Calculated properties

Experiment gives unstrained SrHfO3 (cubic perovskite, Pm-3m) a band gap of 6.1 eV. With HSE06@PBE, we obtain for cubic SrHfO3 in Pm-3m (+1.6% uniaxial strain along [110]) a calculated Eg of 5.40 eV.
Calculations on Cu₂CsF₃ in Cmcm with HSE03 yield a calculated Eg of 2.28 eV.
Calculations on HS in P4₁2₁2 with HSE03 yield a calculated Eg of 4.49 eV.
With HSE06@PBE, we obtain for Ga₄MgCdO₈ in F4̄3m (ε_biax = +1% in the (001) plane) a calculated Eg of 3.78 eV.
Calculations on AlGa₃In₂Sb₆ in P3m1 (sheared by +4.5% between the [11̄00] and [112̄0] axes) with DFT-PBE yield a calculated Eg of 0.00 eV.
Calculations on SrSbSe₂F in P4/nmm (ε_biax = -2.4% in the (001) plane) with PBE+D3(BJ) yield a calculated Eg of 0.00 eV.
With PBEsol+D3(BJ), we obtain for B2NP in P3m1 (at 6 GPa) a calculated Eg of 0.00 eV.
With DFT-PBE, we obtain for ZrSiC₂ in P3m1 a calculated Eg of 0.69 eV.
With HSE06@PBE, we obtain for Zr₂SrBaO₆ in Fm3̄m (ε_biax = +0.8% in the (111) plane) a calculated Eg of 5.03 eV.
Experiment gives NbLu3O7 (alloy, Fm-3m) a band gap of 3.8 eV (absorption edge in optical transmission). Calculations on NbLu₃O₇ in Cmcm with HSE06@PBE yield a calculated Eg of 4.83 eV.
In experiments on unstrained ZnS (β, F-43m), the band gap is 3.6 eV (0 K). Calculations on ZnS in P3m1 (ε_biax = -3.6% in the (0001) plane) with HSE06@PBE yield a calculated Eg of 3.34 eV.
Calculations on a 2D slab of Ge₂BiSb₃Te₈ (biaxially strained in plane by +0.75%) with PBE0@PBE yield a calculated Eg of 1.20 eV.
Calculations on BiSrLa in Imm2 with PW91 yield a calculated Eg of 0.00 eV.
With PBEsol0, we obtain for Sr₂GeMnO₆ in P3̄m1 (pressurized to 4.5 GPa) (remark: not the ground state) a calculated Eg of 4.63 eV.
With DFT-PBEsol, we obtain for YLaSe₃ in P3m1 (same cell size and shape as LaYS₃) a calculated Eg of 1.24 eV.
As measured, Mo0.5W0.5Se2 (monolayer, P63/mmc) has an optical gap of 1.65 eV (monolayer, 12 K, photoluminescence). Calculations on MoWSe₄ in P6̄m2 (same cell size and shape as WMoS₄) with HSE06@PBE yield a calculated Eg of 0.96 eV.
Experimentally, unstrained TaSi2 (P6222) has a band gap of 0 eV (a metal, no gap). Calculations on hexagonal TaSi₂ (ε_biax = -0.75% in the (112̄0) plane) with DFT (LDA) yield a calculated Eg of 0.00 eV.
With PBE0@PBE, we obtain for NbInPb₂O₆ in P4/mmm a calculated Eg of 3.43 eV.
With DFT-PBEsol, we obtain for Ge₃Zr₂TiO₉ in Amm2 a calculated Eg of 2.36 eV.
With DFT-PBEsol, we obtain for B2 IrHf a calculated Eg of 0.00 eV.
Calculations on ZnMn₅O₈ in F4̄3m with vdW-DF-C09 yield a calculated Eg of 0.00 eV.
With PBE+D3(BJ), we obtain for Ge₅Si₂C₃ in R3m a calculated Eg of 0.00 eV.
Calculations on AlGaN₂ in P3m1 (under uniaxial strain of +3% in the [0001] direction) with revPBE+D3(BJ) yield a calculated Eg of 2.70 eV.
With HSE06@PBE, we obtain for ZnCdMg₂O₄ in Pm (sheared by +1.12% between the [001] and [010] axes) a calculated Eg of 2.74 eV.
Calculations on MoLa₂N₂O₂ in P6̄m2 (pressurized to 6 GPa) with WC yield a calculated Eg of 0.00 eV.
With DFT-PBEsol, we obtain for Cs₂ClBr in C2/m a calculated Eg of 4.50 eV.
Calculations on W3Zr4MoSi8 in Pm with DFT-PBEsol yield a calculated Eg of 0.00 eV.
When BN (cubic (zincblende), F-43m) at ambient pressure is measured, the band gap is 6.0 eV (indirect). Calculations on BN in F-43m (at 6 GPa) with GW (G0W0 from PBE) (remark: doubtful: the pseudopotential, basis or grid may have caused an error) yield a calculated Eg of 6.04 eV.
Experimentally, unstrained AlPO4 (phase not stated) has an optical gap of 8.1 eV. Calculations on tridymite-type AlPO₄ in P6₃mc (ε_biax = +2.4% in the (0001) plane, all other strains zero) with HSE06@PBE yield a calculated Eg of 6.87 eV.
Calculations on Mg₂TeS in Cm with DFT-PBEsol yield a calculated Eg of 2.41 eV.
Calculations on GaIn₃Se₄ in P3m1 (under uniaxial strain of -0.75% in the [11̄00] direction) with r²SCAN+D4 yield a calculated Eg of 0.79 eV.
When unstrained SiRu (P213) is measured, the band gap is 0.26 eV (electrical transport). With DFT-r2SCAN, we obtain for CsCl-type SiRu (ε_biax = +0.8% in the (001) plane) a calculated Eg of 0.00 eV.